| crystal | space group | case | experiment | method | remark | result |
|---|---|---|---|---|---|---|
| Ag2CuSn | Amm2 | - | - | SG4 | - | volume 17.5 Å³ per atom |
| tetragonal InB4P4Sb | I-4 | - | - | PET-OMat-S (machine-learned potential) | - | lowest optical phonon at the zone centre (negative if imaginary) 130.1 cm⁻¹; mean lattice thermal conductivity at 300 K 43.26 W/(m K); lattice thermal conductivity across the c axis at 300 K 42.73 W/(m K); lattice thermal conductivity along the c axis at 300 K 44.31 W/(m K); mean lattice thermal conductivity at 300 K with a single isotope of each element 44.17 W/(m K) |
| tetragonal BeAu2GeO4 | I-4 | - | - | DFT (LDA) | doubtful: it includes the strain energy of another functional's geometry | energy of formation -1.18 eV per atom |
| gahnite (zinc aluminate) | - | uniaxial [110] strain of -0.75% | unstrained ZnAl2O4 (Fd-3m): volume = 9.44 Å³/atom (diffraction) | DFT-HSE06 | - | volume 9.4 Å³ per atom |
| orthorhombic Ba2PdGe | Amm2 | - | - | r²SCAN+SOC | - | energy of formation -0.65 eV per atom |
| orthorhombic TiNbGaAl | Pmmm | under biaxial strain of -2% in the (100) plane | - | PET-OMat-S (machine-learned potential) | - | volume 16.0 Å³ per atom |
| rhombohedral Nb2PdC | R-3m | - | - | DFT-PBEsol | - | elastic Debye temperature 410.1 K |
| Ta2TiCo9 | P-3m1 | - | - | DFT-r2SCAN | without LO-TO splitting | top optical phonon 302 cm⁻¹ |